First-principles data

Crystal	Space group	Case	expt.	Method	Mean atomic volume [A^3/atom]
yttrium nickel tantalum oxide (YNi2TaO6)	R3	-	-	CHGNet 0.3.0 (machine-learned potential)	11.8
lead tin zinc selenide (PbSn2ZnSe4)	P2/m	-	-	PET-OMat-S (machine-learned potential)	26.4
C5H5FAtN	P21/m	-	-	HSE06+D3	14.5
Ru2PtNiBa2Ge4	P-4m2	+1.5% isotropic strain within the (001) plane	-	r2SCAN meta-GGA	21.4
TeAsI	P3m1	-	-	PET-MAD-S 1.6+D3(BJ) (machine-learned potential)	32.0
B5PBi2Sb2	I-4m2	-	-	SCAN+rVV10	17.5
niobium ruthenium silicide (NbRuSi)	Pnma	-	-	BEEF-vdW	15.0
PdCu2Te6	P-31m	+1% biaxial strain in the (0001) plane	-	r2SCAN meta-GGA	24.3
Mg2FePtO6	R-3	-	-	r2SCAN meta-GGA	10.4
In2Ga2Sn3	P-1	-	-	HSE06 hybrid DFT	25.6
Sr2LaTaO6	R-3	-	-	r2SCAN meta-GGA	15.3
CdSnAs2	Cm	-	-	r2SCAN meta-GGA	28.7
lithium hexafluoromolybdate(IV) (Li2MoF6)	P312	-	Li2MoF6 (P42/mnm): volume 11.21 Å³/atom (diffraction)	PET-OMat-S (machine-learned potential)	11.9
HfNiGe2	Pmn21	-3% biaxial strain in the (100) plane	-	PET-OMAD-S (machine-learned potential)	15.1
intermetallic Pd3In2Sn3	R-3m	external pressure of 20 GPa	-	r2SCAN meta-GGA	17.4
ordered PbS0.5Te0.5	C2/m	-	-	r2SCAN meta-GGA	30.5
ZnCd5SSe5	P3m1	-1% isotropic strain within the (0001) plane	-	DFT (PBEsol)	26.2
intermetallic MgLaPd	P-62m	-	-	PET-OMat-S (machine-learned potential)	24.3
ordered YSi0.5Ge0.5	Amm2	-	-	MS1	22.2
IrCu4	Immm	-	-	SevenNet-l3i5 (machine-learned potential)	12.6
HfPtO4	C2/m	-	-	r2SCAN+D3(BJ)	12.0
lanthanum bismuth selenide (La3BiSe2)	P-3m1	+1% isotropic strain within the (0001) plane	-	DFT (PBEsol)	30.0
Li5HCl4	I4/mmm	uniaxially strained by +2% along [110]	-	r2SCAN meta-GGA	15.5
ScZr2In3	Cmmm	-	-	MACE-MPA-0 (machine-learned potential)	22.2